1. ordered Hf₀.₅Ti₀.₅Te₂ (space group P2/m): r2SCAN+D3(BJ) lattice constant a 6.651 angstrom, length of lattice vector b 3.878 angstrom, c lattice constant 6.723 angstrom; vs lab value: c = 6.578 Å (X-ray diffraction, on the paper's own axes)
2. PbFCl-type LaSF, bromine incorporated on the fluorine sublattice (BrF), 25% Br-doped: DFT-HSE06 lattice constant a 4.152 angstrom, c lattice constant 7.275 angstrom, average distance from the dopant site to its 12 nearest neighbors 3.041 angstrom, ΔV/V (per-atom volumes) 10.06 %
3. titanite-type CaGe₂O₅ (space group C2/c), tellurium incorporated on the germanium sublattice (TeGe) (4-fold site), 1 out of 8: DFT-HSE06 lattice constant a 6.677 angstrom, length of lattice vector b 9.019 angstrom, c lattice constant 6.878 angstrom, average distance from the dopant site to its 4 nearest neighbors 1.955 angstrom, ΔV/V (per-atom volumes) 2.237 %
4. Mo₅Pt₄ (space group I4/mmm): DFT-r2SCAN lattice constant a 8.418 angstrom, c lattice constant 3.889 angstrom